Fe2(HPO3)3 (P63/m): calculated and measured properties

### Volume
| source | value | notes |
|---|---|---|
| r2SCAN+U | 12.23 Å³/atom | calculated |
| lab | 12.07 Å³/atom | 293 K, diffraction |
| lab | 12.10 Å³/atom | diffraction |